Simulation summary

When BiSnO2Cl (I4mm) is calculated with r2SCAN+rVV10, the atomic volume is 19 Å³/atom.

When Sb2AsSe2 (C2/m) is calculated with r2SCAN+D4, the exfoliation energy normalised by in-plane area is 27.9 meV Å⁻², the monolayer ionization potential is 4.46 eV, the areal magnetization of an isolated monolayer is 0 μB per nm², the calculated difference between the minimum direct gap and the fundamental band gap of the freestanding monolayer is 0.17 eV and the calculated band gap shift of the free-standing single layer relative to the bulk is 0.74 eV.

When the (010) surface of TiGeSi (Cmcm) is calculated with r2SCAN, the E_surf is 1.4 J/m^2.

When η6-Cu5Sn4(10-1) surface is calculated with r2SCAN, the E_surf is 0.9 J/m^2.

When SrPt3O6 (Cmmm) is calculated with HSE06, the calculated smallest direct band-gap energy Eg,dir is 0.95 eV.

When trigonal BaSi2 is calculated with r2SCAN, the elastic shear modulus is 42 GPa and the Young's modulus is 100 GPa.

We ran a fit to the RPA's screening (on r2SCAN's bands) on Ag2HfTeO6 (R3) and found that its reciprocal screening length is 1.41 Å⁻¹.

When Tb2Zn2Ga3 (Cmcm) is calculated with r2SCAN (remark: 4f moments left out), the magnetization M is 0.0 μB/atom.

We ran HSE06 on ordered Mg0.5Zn0.5O (R-3m) and found that its calculated smallest direct band-gap energy Eg,dir is 4.83 eV, its theoretical density is 5.31 g/cc and its energy relative to the most stable decomposition products is 64 meV/atom. Measurements on Mg0.5Zn0.5O (alloy, P63mc) find a band gap of 4.5 eV (film).

When Hg2SnGeAs4 (I-4) is calculated with r2SCAN+rVV10, the calculated bandgap energy is 0.0 eV.

When LiYb2Cl5 (C2/c) is calculated with r2SCAN+rVV10, the formation energy is -2.6 eV/atom.

We ran r2SCAN on YRhGe2(103) surface (Immm) and found that its E_surf is 1.2 J/m^2.

We ran r2SCAN+rVV10 on La3GaO(310) surface (Pm-3m) and found that its workfunction is 2.9 eV.

We ran r2SCAN on Zn2VO4(110) surface (P4122) and found that its E_surf is 1.0 J/m^2.

We ran r2SCAN on CaCrO3 (Pnma) and found that its B0 is 196 GPa. Experimentally, it has a bulk modulus of 189 GPa (perovskite, 298 K, high-pressure x-ray diffraction).

When G-phase Sc6Ni16Ge7 is calculated with r2SCAN, from the Fermi surface, the average plasma frequency is 2.84 eV.

We ran r2SCAN on HfTaN (P4/nmm) (nonmagnetic calculation) and found that its atomic volume is 14 Å³/atom.

We ran r2SCAN on ε-Cu3Sn (Cmcm) and found that its elongation of the Wulff shape is 1.1, its particle flatness (Wulff model) is 1.06, its Wulff area fraction of the main facet family is 33 %, its average surface energy γ_avg of the Wulff particle is 1.017 J/m^2, its formation energy ΔEf for a 5 nm crystallite is 0.146 eV/atom and its sphericity (Wulff construction) is 0.93.

We ran r2SCAN on HoAsSe (Pnma) and found that its elastic shear modulus is 55 GPa and its Young's modulus is 135 GPa.

When In3SbS2 (Cmc21) is calculated with HSE06, the calculated smallest direct band-gap energy Eg,dir is 0.80 eV and the calculated band gap including spin-orbit coupling is 0.75 eV.

When NiGa14AlO24 (P1) is calculated with HSEsol (remark: the magnetic order is undecided), the magnetization M is 0.0 μB/atom.

We ran HSE06 on Cu2SiTe3 (Imm2) and found that its formation energy is -0.2 eV/atom.

When Cu2ZnIn2S5 (Cm) is calculated with HSE06, the calculated smallest direct band-gap energy Eg,dir is 1.20 eV and the calculated band gap including spin-orbit coupling is 1.20 eV.

We ran r2SCAN+rVV10 on Cd2Zn2TeSe3 (C2) and found that its magnetization M is 0.0 μB/atom.

We ran r2SCAN on Y2In3 (P4/mbm) and found that its magnetization M is 0.0 μB/atom.

When Zr4GaC3 (P63/mmc) is calculated with PBEsol, the elastic shear modulus is 123 GPa and the Young's modulus is 297 GPa.

We ran r2SCAN on IrNb15N20 (Cm) and found that its magnetization M is 0.0 μB/atom.

When L12 Ni3Al is calculated with r2SCAN, from the Fermi surface, the average plasma frequency is 4.49 eV.

We ran r2SCAN+rVV10 on Cs2Ba2(CO3)3(211) surface (I213) and found that its E_surf is 0.6 J/m^2.

When Tl2HgSiSe4 (I-42m) is calculated with r2SCAN+rVV10, the B0 is 33 GPa.

When MgTiN2 (I41/amd) is calculated with r2SCAN, the theoretical density is 4.29 g/cc, the energy relative to the most stable decomposition products is 38 meV/atom and the atomization energy per atom is 5.52 eV/atom.

When ThB2C(0001) surface (R-3m) is calculated with PBEsol, the E_surf is 2.1 J/m^2.